Simulation summary

Sb4Se3Te3(010) [C2/m, #12], 8.3 Å thick film / LDA / computed energy band gap: 0.82 eV [measured: bulk Sb2Se1.5Te1.5 (alloy): optical gap 0.09 eV (optical properties)]
In2GaAlP4(010) [Cm, #8], 10.0 Å thick film / LDA (remark: doubtful: it includes the strain energy of another functional's geometry) / E_surf: 0.75 J m-2
CdHgTe2(11-20) [P3m1, #156], 9.2 Å thick film / PET-MAD-S 1.6 (machine-learned potential) / E_surf: 0.21 J m-2
trigonal Te [P3121], neutral H interstitial, 27-atom cell, from the pure elements / LDA / formation energy: 1.12 eV
silicon carbide(10-10) [P6_3/mmc, #194], 9.9 Å thick film / PBE / density of states within about 0.2 eV of the Fermi energy: 0.404 states/eV per atom
CuPt-type PtAg, lithium replacing silver, x_Li = 6.25% / PBEsol / density of states within about 0.4 eV of the Fermi energy: 0.476 states/eV per atom
tungsten disilicide, film with its surfaces parallel to the (001) planes, ~12 Å thick / PBEsol / density of states within about 0.2 eV of the Fermi energy: 0.523 states/eV per atom
LaYTe6 [Amm2] / LDA (remark: doubtful: it includes the strain energy of another functional's geometry) / formation energy from the elements: -1.03 eV/atom
Pt2Bi3Sb(0001) [R-3, #148], 11.9 Å thick film / optB88-vdW (remark: doubtful: it includes the strain energy of another functional's geometry) / E_surf: 1.06 J m-2
chalcopyrite CuGaSe2 [I-42d] / MS2 (remark: doubtful: it includes the strain energy of another functional's geometry) / formation energy from the elements: -0.43 eV/atom [measured: formation enthalpy -316.6 kJ/mol]
MgZnBiSbN4 [I-4m2, #119] / PBEsol / volume per atom: 12.3 Å³/atom
arsenopyrite (iron arsenic sulfide) / MACE-MPA-0 (machine-learned potential) / formation energy from the elements: -0.46 eV/atom
GaAlP2 [P1, #1], germanium replacing gallium (site 1 of 4), 1-in-8 replacement / LDA / substitution energy E_sub: 1.46 eV
Sr4As2O [I4/mmm], (100) surface, 9.7 Å film / PBE+D4 / E_vac − E_CBM: 1.99 eV
ilmenite-type lithium niobate / MACE-MPA-0+D3(BJ) (machine-learned potential) / volume per atom: 11.3 Å³/atom [measured: volume 11.26 Å³/atom (diffraction)]
In3PAsSb [Imm2], (100) surface, 10.9 Å film / r²SCAN / mean distance to the closest neighbouring atom: 2.627 Å / film thickness (nucleus to nucleus): 9.658 Å / shortest interatomic distance: 2.529 Å